Crystal	Space group	Case	Method	Remark	Result	experiment
SnSi₅	P3̄m1, No. 164	-	r2SCAN	-	average DOS within approximately ±0.4 eV of the Fermi level 0.065 states/eV per atom	-
ordered Cd₀.₅Zn₀.₅Sb₂	F222, No. 22	(110) facet, thickness t = 4.6 Å	PBE	-	VBM depth below vacuum 4.1 eV	-
Sn2PbSeTe2	P3m1	(11-20) surface, 4.4 Å film	PBE	doubtful: it includes the strain energy of another functional's geometry	surface formation energy 0.2 J m⁻²	-
ordered In₀.₆Al₀.₄As₀.₄P₀.₆	Cm, No. 8	-	SevenNet-0 (machine-learned potential)	-	speed of sound (longitudinal, polycrystalline) 4.779 km s⁻¹; transverse acoustic velocity v_T in polycrystalline form 2.522 km s⁻¹; θ_D^el 287.2 K	-
NbMo5	P2/m	-	PBEsol	-	average DOS within approximately ±0.2 eV of the Fermi level 0.523 states/eV per atom	-
PbZnSSe	P3m1, No. 156	-	HSE06	doubtful: the gap is so narrow that the bands may be crossed or inverted	calculated band gap E_g 0.1 eV	-
rock-salt RbCl	Fm-3m	(001) surface, 16.3 Å film	HSE06@PBE	-	electron affinity χ 1.0 eV	RbCl (Fm-3m): electron affinity 0.5 eV (film, photoelectric yield with synchrotron radiation)
Al₂Cu	-	(101)-oriented film, approx. thickness 8 Å, Ru instead of the outermost Cu	PBEsol	-	work function Φ 4.7 eV	-
Li4NH	I41/a	(110) surface, 6.8 Å film	HSE06@PBE	-	calculated band gap E_g 2.7 eV	-
FeCoAs₂	Pmn2₁, No. 31	(010) facet, thickness t = 15.6 Å	PW91	doubtful	average DOS within approximately ±0.2 eV of the Fermi level 0.758 states/eV per atom	-
TiTaNb₂C₂	P3m1, No. 156	Ta-site vanadium, substituted fraction x = 1/4	PET-MAD-S 1.6 (machine-learned potential)	-	ΔE_sub 0.5 eV	-
ordered Ga₀.₆Al₀.₄As₀.₈Sb₀.₂	R3m, No. 160	(112̄0) facet, thickness t = 8.2 Å	PBEsol	-	VBM depth below vacuum 5.0 eV	-
ZrWN₂	P3, No. 143	V_{N}⁰ center, pure-element reservoirs, 36-atom supercell	MACE-MPA-0 (machine-learned potential)	-	E_f 0.8 eV	-
2H-AlP	-	(101̄0) facet, thickness t = 13.4 Å	PBEsol	-	calculated band gap E_g 1.6 eV	bulk AlP (F-43m): band gap 2.45 eV (300 K, indirect absorption edge)
ordered In₀.₇₅Ga₀.₂₅Te₀.₂₅Se₀.₇₅	P3m1, No. 156	Br_{Se} center (site 3 of 3), substituted fraction x = 1/12	PBE+D3(BJ)	-	ΔE_sub 0.5 eV	-
BiSb₃Se₂Te₄	Cm, No. 8	-	LDA	-	calculated minimum direct band gap 0.439 eV	-
WMoTe4	Cm	sheet, 1 layer	PBEsol	doubtful: it includes the strain energy of another functional's geometry	formation enthalpy -0.1 eV per atom	-
TaTi3Si4	Pmmm	As substituting for Si (site 2 of 2), 25% As	LDA	-	average DOS within approximately ±0.4 eV of the Fermi level 0.561 states/eV per atom	-
zinc-blende SnC	F-43m	(110) surface, 7.2 Å film, hydrogen-capped	r2SCAN	-	VBM depth below vacuum 4.7 eV	-
Cd₃SeTe₂	P3m1, No. 156	Cd_{Se}⁰ center, pure-element reservoirs, 24-atom supercell	PET-OMat-S+D3(BJ) (machine-learned potential)	-	E_f 3.1 eV	-
Ba₂HfPbO₆	P4/mmm, No. 123	Sb_{Pb} center, substituted fraction x = 1/4	PBEsol	-	a-axis length 5.951 Å; c 4.217 Å; mean distance between the dopant and its 6 nearest neighbours 2.021 Å; volume change per atom -0.168 %	-
B1 RbF	-	(001) facet, thickness t = 8.6 Å	HSE06@PBE	-	calculated band gap E_g 6.7 eV	bulk RbF (NaCl structure, Fm-3m): band gap 10.3 eV
CdIn	P4/nmm	(110) surface, 8.9 Å film	PW91	-	calculated band gap E_g 0.0 eV	-
B1 TaC	-	(110) facet, thickness t = 4.7 Å	PBEsol	-	average DOS within approximately ±0.2 eV of the Fermi level 0.677 states/eV per atom	-
TiAl	C2/m	(001) surface, 4.3 Å film	LDA	-	average DOS within approximately ±0.2 eV of the Fermi level 1.468 states/eV per atom	-
NiBr₂	R3̄m, No. 166	In_{Ni} center, with 8.33% indium	vdW-DF	-	cell spin magnetic moment 21 μ_B; largest local spin magnetic moment μ_spin 1.363 μ_B	-
Ba₂TiNbO₆	P4/mmm, No. 123	-	vdW-DF	-	average DOS within approximately ±0.4 eV of the Fermi level 0.231 states/eV per atom	-
Sc₃In₂GaN₆	C2/m, No. 12	-	optB88-vdW	doubtful	CBM effective mass 0.64 m0	-
NiAl	P2₁3, No. 198	(001) facet, thickness t = 4.6 Å	PBE	-	work function Φ 4.5 eV	NiAl (CsCl structure (B2), Pm-3m): work function 4.81 eV ((110) face, photoemission low-energy cutoff)
ordered Ge₀.₅Si₀.₅O₂	P4̄2₁m, No. 113	(001) facet, thickness t = 11.2 Å	LDA	doubtful: it includes the strain energy of another functional's geometry	surface formation energy 2.9 J m⁻²	-
BiSi2NbO8	I-4m2	(100) surface, 3.4 Å film	PBE	-	electron affinity χ 5.3 eV	-
ZrTiSe2Te2	Pm	Cl substituting for Se (next to 2 Ti and 1 Zr), 1 in 8	PET-OMAD-S (machine-learned potential)	doubtful: it includes the strain energy of another functional's geometry	ΔE_sub -0.6 eV	-